First-principles data

* C2H9N4O4P (Cc, No. 9): r2SCAN+rVV10 volume 8.8 Å³ per atom [experiment: volume = 9.31 Å³/atom (293 K, diffraction)]
* GeH2ClI (Pna2_1, No. 33), at 6 GPa: HSE06+D3 volume 17.7 Å³ per atom
* NaCl-type mercury telluride: MACE-MPA-0 (machine-learned potential) volume 29.5 Å³ per atom [experiment: HgTe (F-43m): volume = 33.50 Å³/atom (diffraction)]
* SnCd2ZnSe4 (P1, No. 1): TM computed band gap 0.80 eV
* La2LuScO6 (P-6m2, No. 187): r2SCAN meta-GGA energy of formation -3.51 eV per atom
* C4HClN2S2 (P2_1/c, No. 14), at 1.5 GPa: PET-OMat-S+D3(BJ) (machine-learned potential) lowest optical phonon at the zone centre (negative if imaginary) 46.10 cm⁻¹
* Mn5Pt4Au (P4/mmm, No. 123), spins ferromagnetic: DFT-LDA (remark: doubtful: it includes the strain energy of another functional's geometry) energy of formation 0.01 eV per atom
* AgAlO2 (P63/mmc), -1.2% biaxial strain in the (11-20) plane: DD-r2SCANH computed smallest direct gap 4.561 eV, median energy of the optical transitions 7.347 eV
* Cr3PtAu4 (P2/m, No. 10), +1.2% uniaxial strain along [100]: HSE06 hybrid DFT net moment 0.00 μB per atom
* BaCaScTiO6 (F-43m, No. 216): GGA-PBEsol volume 12.8 Å³ per atom
* YNi2Ge (P6_3/mmc, No. 194): PET-OMat-S (machine-learned potential) elastic constant C44 42.99 GPa, Poisson's ratio (Hill average) 0.299, longitudinal speed of sound in a polycrystal 4.785 km/s, transverse speed of sound in a polycrystal 2.561 km/s, elastic Debye temperature 336.1 K
* CaMnAlIn2 (P4/mmm, No. 123), on the lattice of BaMnAlIn2: HSE06 hybrid DFT (remark: doubtful) net moment 0.45 μB per atom
* K2ZrTaC6 (Fm-3m, No. 225): MACE-MPA-0 (machine-learned potential) shear modulus (Hill average) 16.21 GPa, Young's modulus (Hill average) 45.16 GPa, elastic constant C11 141.6 GPa, elastic constant C12 34.33 GPa, elastic constant C44 5.06 GPa, Poisson's ratio (Hill average) 0.393
* In3ScO6 (R-3, No. 148): DFT-LDA (remark: doubtful: it includes the strain energy of another functional's geometry) energy of formation -2.37 eV per atom
* calcium nitride chloride (R-3m, No. 166), +1.5% shear strain between [1-100] and [11-20]: DFT-LDA (remark: doubtful) hole mass (harmonic mean over directions) 1.992 m_e
* LaTlSe2 (R-3m, No. 166): HSE06@PBE computed smallest direct gap 2.593 eV